DFT results

Task: estimate the HSE06 hybrid DFT result for rhombohedral GaCoBa₂ [No. 160] (under uniaxial strain of +1% in the [112̄0] direction).
Answer: DOS near E_F (about ±0.2 eV) 0.872 states/eV per atom, energy relative to the unstrained structure -0.001 meV per atom and uniaxial tensile stress (negative in compression) -0.039 GPa

Task: estimate the GGA-PBEsol result for monoclinic scandium oxyfluoride [No. 14].
Answer: volume per atom 11 Å^3/atom
Measurements on it find a volume of 11.46 Å³/atom (diffraction).